DFT results

Q: What does PBE give for Ta (Im-3m) (+1.5% biaxial strain in the (001) plane)?
A: The volume per atom is 18.5 Å³/atom.
Experimentally, unstrained Ta (Im-3m) has a volume of 18.06 Å³/atom (diffraction).

Q: What does PBEsol give for rock-salt LiI (at 1 GPa)?
A: The volume per atom is 24.7 Å³/atom.
In the lab, LiI (Fm-3m) at ambient pressure shows a volume of 27.00 Å³/atom (diffraction).

Task: estimate the PBEsol result for PbGaGeH (#156).
Answer: volume per atom 18.4 Å³/atom

Task: estimate the GFN1-xTB (tight binding) result for InAl2As3 (#156).
Answer: volume per atom 23.1 Å³/atom

Task: estimate the GFN1-xTB (tight binding) result for zinc-blende AlP (#216).
Answer: volume per atom 21.5 Å³/atom

Task: estimate the AM05 result for TaWMoRu (F-43m).
Answer: volume per atom 15.4 Å³/atom

Q: What does r²SCAN give for CoRuAl2 (#123) (1 + 1 superlattice)?
A: The volume per atom is 12.3 Å³/atom.

Task: estimate the r²SCAN result for ZrRuCoSi2 (#119).
Answer: volume per atom 14.5 Å³/atom

Task: estimate the PBE result for L11 PtCu (at 15 GPa).
Answer: volume per atom 13.1 Å³/atom

Q: What does r²SCAN give for L12 LuAl3 (#221)?
A: The volume per atom is 18.0 Å³/atom.

Q: What does PET-OMat-S+D3(BJ) (machine-learned potential) give for LiZnPS4 (#82)?
A: The volume per atom is 20.5 Å³/atom.
In experiments on LiZnPS4 (I-4), the volume is 20.96 Å³/atom (diffraction).

Task: estimate the r²SCAN result for Al2PAs (#115).
Answer: volume per atom 21.6 Å³/atom

Task: estimate the PBEsol result for wurtzite MgS.
Answer: volume per atom 22.5 Å³/atom
As measured, MgS (Fm-3m) has a volume of 17.61 Å³/atom (diffraction).

Task: estimate the optB86b-vdW result for zinc-blende SiGe (F-43m) (at 1 GPa).
Answer: volume per atom 21.3 Å³/atom

Task: estimate the r²SCAN result for KLiTe (#129).
Answer: volume per atom 30.0 Å³/atom
In experiments on it, the volume is 30.12 Å³/atom (diffraction).

Task: estimate the PBEsol result for InAlP2 (P-4m2) (+0.8% biaxial strain in the (100) plane).
Answer: volume per atom 23.0 Å³/atom

Task: estimate the LDA result for RbO3I (#160).
Answer: volume per atom 16.5 Å³/atom
Experiment gives RbO3I (Pm-3m) a volume of 18.47 Å³/atom (diffraction).

Task: estimate the LDA result for NbIr3 (Pm-3m).
Answer: volume per atom 14.6 Å³/atom
Experimentally, NbIr3 (Pm-3m) has a volume of 14.75 Å³/atom (diffraction).

Task: estimate the MACE-MPA-0 (machine-learned potential) result for AgCuSn2 (Pmm2).
Answer: volume per atom 21.8 Å³/atom

Q: What does PBEsol give for ScInN2 (#115) (-1.2% uniaxial strain along [001])?
A: The volume per atom is 14.7 Å³/atom.

Q: What does rev-vdW-DF2 give for bulk Janus 2H-MoSSe (+2% biaxial strain in the (0001) plane)?
A: The volume per atom is 19.7 Å³/atom.

Q: What does PBEsol give for CaCu5-type YCu5 (#191)?
A: The volume per atom is 14.3 Å³/atom.
Measurements on YCu5 (P6/mmm) find a volume of 14.76 Å³/atom (diffraction).

Q: What does r²SCAN give for NaIn (Fd-3m) (-1.2% biaxial strain in the (001) plane)?
A: The volume per atom is 24.3 Å³/atom.
In experiments on unstrained NaIn (Fd-3m), the volume is 24.63 Å³/atom (diffraction).

Q: What does MACE-MPA-0 (machine-learned potential) give for AgNi2Sn (#225)?
A: The volume per atom is 14.7 Å³/atom.